Computed values

With DFT (r2SCAN), we obtain for CrB-type LaGa [Cmcm, no. 63] an average interband ε2 from 800 to 2500 nm of 30.9, a ⟨σ_abs⟩/V over the 700–1350 nm band for a small sphere in H₂O of 5.7 μm² per μm³ and a ⟨σ_abs⟩/V over the 400–700 nm band for a small sphere in H₂O of 17.6 μm² per μm³.
Calculations on scheelite-type HoVO4 with DD-r²SCANH (remark: 4f levels left out) yield a computed bandgap energy of 5.04 eV. When HoVO4 (I41/amd) is measured, the band gap is 3.79 eV (optical absorption).
Calculations on Ca3N2 [P-3m1, no. 164] with hybrid DFT (HSE06) yield a HSE06 hole DOS mass of 10.03 m0, a hole Fermi surface complexity factor (HSE06) of 7.2, a smallest principal hole effective mass (HSE06) of 2.43 m0, a HSE06 hole effective mass along the heaviest direction of 3.46 m0, a min[E_VB1(k) − E_VB2(k)] for the top two valence bands near the VBM (HSE06) of 0.04 eV and an assured HSE06 complexity factor for holes of 4.4.
With r²SCAN+U, we obtain for SrCuO2 [Cmcm] a r2SCAN+U BTE phonon MFP at 50% thermal conductivity accumulation at room temperature of 30.8 nm and a four-phonon contribution to the total scattering rate of heat-carrying phonons at room temperature (BTE, r2SCAN+U) of 5.2 %.
With r²SCAN+rVV10, we obtain for CuSbS [Pnma, no. 62] an elastic shear modulus of 27 GPa and an E of 70 GPa.
With r²SCAN+U, we obtain for YMnW2O8 [P-1] a formation energy per atom of -2.59 eV atom⁻¹.
Calculations on SrAlO(BO3) [Cccm, no. 66] (temperature: 300, mass of: Sr, mass: 40.1) with Boltzmann equation in the hybrid HSE06, with Sr's mass set to 40.1 yield a coherence fraction κC/κL at room temperature (HSE06 phonon BTE, one element's mass changed) of 20.69 %, a HSE06-BTE ratio of four-phonon to total scattering for heat-conducting modes at room temperature, with the mass of one atomic species altered of 25.9 %, a MFP above which phonons carry half of the heat at room temperature (HSE06 Boltzmann transport, mass of one element altered) of 5.2 nm, a lattice thermal conductivity along the a axis at room temperature from the Boltzmann transport equation using HSE06, with the mass of one element altered of 2.10 W/m-K, a κL along b at room temperature (BTE, HSE06, one element's mass modified) of 1.34 W/m-K and a HSE06 phonon thermal conductivity in the c direction at room temperature from the Boltzmann transport equation with the mass of one atomic species changed of 3.47 W/m-K.
With r²SCAN+rVV10, we obtain for SnGe4Te4Se [R3m] a formation energy per atom of -0.12 eV atom⁻¹.